Computed values

| Compound | Space group | lab value | Theory | Cell volume per atom [Å³/atom] |
|---|---|---|---|---|
| Ca₂Sb | I4/mmm, No. 139 | Ca2Sb (I4mm): volume = 30.04 Å³/atom (diffraction) | PW91 | 31.7 |